DFT results

Ru2CuAl3 (P4/mmm) was studied in HSE12, where its theoretical energy band gap equals 0.0 eV.
SnPdTi (F-43m, No. 216) (in the HfPdSn lattice) was studied in PBEsol+DMFT, where its theoretical energy band gap equals 0.3 eV.
Within rVV10, Pt2Se3Te (P3m1) is found to have a theoretical energy band gap of 0.0 eV.
Within HSE12s, FeCo4Ge3 (P4/mmm) is found to have a theoretical energy band gap of 0.0 eV.
ordered CaTe0.25Se0.75 (R-3m, No. 166) was studied in DFT-LDA, where its theoretical energy band gap equals 1.1 eV.
ordered Cd0.2Zn0.8O (I4/mmm, No. 139) (in the MgZn4O5 lattice) was studied in DFT-LDA, where its theoretical energy band gap equals 0.0 eV.
Within WC, AgZnVO4 (I-4) (-0.8% biaxial strain in the (100) plane) is found to have a theoretical energy band gap of 2.2 eV.
La6Cu3Ni (Amm2) (+0.5% uniaxial strain along [010]) was studied in HSE06 hybrid DFT, where its theoretical energy band gap equals 0.0 eV.
LiIrAs2O6 (R3) was studied in TM (remark: doubtful: it relaxed to a cell whose proportions differ from the given one's by over 8%), where its theoretical energy band gap equals 1.3 eV.
Au2CaF8 (C2/m, No. 12) was studied in DSH, where its theoretical energy band gap equals 7.1 eV.
Within DFT-LDA, HfMgBaSe4 (P4/nbm, No. 125) is found to have a theoretical energy band gap of 2.5 eV.
Within HSE06 hybrid DFT, ordered SrNiRuSi1.5Ge0.5 (C2, No. 5) ((001)-plane biaxial strain: -1.5%) is found to have a theoretical energy band gap of 0.0 eV.
Within PBEsol+U, zinc(II) sulfide (P3m1, No. 156) ((10-10)-plane biaxial strain: +2%) is found to have a theoretical energy band gap of 2.0 eV. As measured, unstrained ZnS (β, zincblende, F-43m) has a band gap of 3.84 eV.
CdAuNi2 (P4/mmm, No. 123) (uniaxial [100] strain of +0.5%) was studied in HSE06 hybrid DFT, where its theoretical energy band gap equals 0.0 eV.
VHfI6 (C2/m, No. 12) ((0001)-plane biaxial strain: -0.75%) was studied in GW (G₀W₀@r2SCAN), where its theoretical energy band gap equals 2.0 eV.
SrCs2F4 (I4/mmm, No. 139) ((001)-plane biaxial strain: +1%) was studied in GGA-PBEsol, where its theoretical energy band gap equals 5.7 eV.
Within PBEsol+D3, γ-gallium(II) selenide (R3m, No. 160) is found to have a theoretical energy band gap of 0.9 eV. Experiment gives it a band gap of 2.0 eV.
zinc telluride (P6_422, No. 181) was studied in HSE12, where its theoretical energy band gap equals 1.6 eV. When ZnTe (cubic, F-43m) is measured, the band gap is 2.25 eV (300 K).
Within HISS, MnHg4Se2Te3 (Imm2, No. 44) (remark: not the ground state; doubtful) is found to have a theoretical energy band gap of 0.4 eV.
Within HSE06 hybrid DFT, InRh2Zn (Fm-3m, No. 225) (in the LiRh2In lattice) is found to have a theoretical energy band gap of 0.0 eV.
Within HSE06 hybrid DFT, MgGeSe2 (P-3m1, No. 164) is found to have a theoretical energy band gap of 1.4 eV.
AuCuBa2 (R3m, No. 160) was studied in GGA-PBEsol, where its theoretical energy band gap equals 0.0 eV.
Within r2SCAN meta-GGA, NbVW2 (F-43m) is found to have a theoretical energy band gap of 0.0 eV.
Within HSE06 hybrid DFT, ZnAu4La (F-43m, No. 216) is found to have a theoretical energy band gap of 0.0 eV.
Within LC-ωPBE, LaYGeMoO8 (I-4, No. 82) is found to have a theoretical energy band gap of 9.7 eV.
Within rMS-RPBEl, CsKH4N2 (Pm) is found to have a theoretical energy band gap of 2.7 eV.
Within HSE06 hybrid DFT, Pb3ZnS3Te (Pm) is found to have a theoretical energy band gap of 1.8 eV.
Within r2SCANh, CdLiNaO2 (P3m1, No. 156) (+3% (11-20) biaxial strain, out-of-plane dimension fixed) is found to have a theoretical energy band gap of 2.1 eV.
Y2CF2 (P-3m1, No. 164) was studied in GGA-PBEsol, where its theoretical energy band gap equals 1.1 eV.
Pd3Sr2Ge (R-3m, No. 166) was studied in SCAN+rVV10, where its theoretical energy band gap equals 0.0 eV.
ordered Si0.5Sn0.5 (R-3m, No. 166) (uniaxial strain ∥ [0001]: +1%, transverse dimensions constant) was studied in GGA-PBEsol, where its theoretical energy band gap equals 0.0 eV.
Al6Ti2Y (P6/mmm, No. 191) (in the YSc2Al6 lattice) was studied in MS-B86bl, where its theoretical energy band gap equals 0.0 eV.